Calculations on Hf2OS (space group P6_3/mmc) with SOGGA yield a mean atomic volume of 13.6 Å3/atom.

Calculations on Al4ZrTiO10 (space group Amm2) with HSE06 yield a mean atomic volume of 10.6 Å3/atom.

With HISS, we obtain for BaLuPd2P2 (space group C2/m) a mean atomic volume of 20.9 Å3/atom.

Calculations on Mo3In (space group Pm-3n) with r2SCAN yield a mean atomic volume of 16.5 Å3/atom.

With SevenNet-l3i5+D3(BJ) (machine-learned potential), we obtain for cadmium orthogermanate (space group C2/m) a mean atomic volume of 12.0 Å3/atom. Experiment gives Cd2GeO4 (Pnma) a volume of 13.54 Å³/atom (diffraction).

With OFR2, we obtain for TiNi2Pb (space group Fm-3m) a mean atomic volume of 14.5 Å3/atom.

With HSE06, we obtain for InAl4N4As (space group R3m) a mean atomic volume of 13.4 Å3/atom.

With r2SCAN50, we obtain for ordered Hg0.5Zn0.5Se (space group I-42d) a mean atomic volume of 25.3 Å3/atom.

With r2SCAN-L, we obtain for rock-salt zirconium mononitride (+2.4% [001] uniaxial strain) a mean atomic volume of 12.3 Å3/atom. Experimentally, unstrained ZrN (Fm-3m) has a volume of 11.99 Å³/atom (diffraction).

Calculations on Ga5AlP6 (space group P3m1) with PET-OMAD-S+D3(BJ) (machine-learned potential) yield a mean atomic volume of 19.6 Å3/atom.

Calculations on Sc2CSb (space group P6_3/mmc) with HISS yield a mean atomic volume of 17.8 Å3/atom.

Calculations on copper(II) oxide (space group P4_2/mmc) (-0.8% [100] uniaxial strain) with PET-MAD-S 1.6 (machine-learned potential) yield a mean atomic volume of 10.6 Å3/atom. Measurements on unstrained CuO (C2/c) find a volume of 10.11 Å³/atom (diffraction).

Calculations on Rh3Si (space group P4/mmm) with LDA (remark: doubtful) yield a mean atomic volume of 12.9 Å3/atom.

Calculations on SnSe2O6 (space group P2_1/c) ((100) biaxial strain, ε = -2.4%) with LDA yield a mean atomic volume of 13.7 Å3/atom.

Calculations on BaSi2 (space group P4332) with MACE-MPA-0 (machine-learned potential) yield a mean atomic volume of 25.3 Å3/atom. In the lab, BaSi2 (P-3m1) shows a volume of 25.20 Å³/atom (diffraction).

Calculations on TiAgB (space group Cmcm) (+1.2% biaxial strain in the (100) plane) with MACE-MPA-0 (machine-learned potential) yield a mean atomic volume of 13.1 Å3/atom.

With rev-vdW-DF2, we obtain for Ca2ClFAt2 (space group P-4m2) a mean atomic volume of 29.3 Å3/atom.

Calculations on CaMn2As2 (space group P-3m1) ((0001) biaxial strain, ε = +3%) with SevenNet-l3i5 (machine-learned potential) (remark: not the ground state) yield a mean atomic volume of 20.1 Å3/atom.

With PBEsol, we obtain for VPdS2 (space group P-6m2) a mean atomic volume of 15.2 Å3/atom.

Calculations on Cs2MgCl4 (space group I4/mmm) with r2SCAN yield a mean atomic volume of 31.5 Å3/atom. As measured, Cs2MgCl4 (Pnma) has a volume of 34.72 Å³/atom (diffraction).

Calculations on TiMoS4 (space group R3m) (-0.8% [1-100] uniaxial strain) with r2SCAN+D3(BJ) yield a mean atomic volume of 18.3 Å3/atom.

With HSE06, we obtain for titanium(IV) sulfide (space group P4_2/mnm) (at 4 GPa) a mean atomic volume of 18.7 Å3/atom. In the lab, TiS2 (C2/m) at ambient pressure shows a volume of 39.12 Å³/atom (diffraction).

With PET-OMAD-S (machine-learned potential), we obtain for Ge2SiN4 (space group Imma) ((001) biaxial strain, ε = -1.5%) a mean atomic volume of 9.2 Å3/atom.

Calculations on KNaIn2I3Br (space group Pm) with HSE06 yield a mean atomic volume of 41.0 Å3/atom.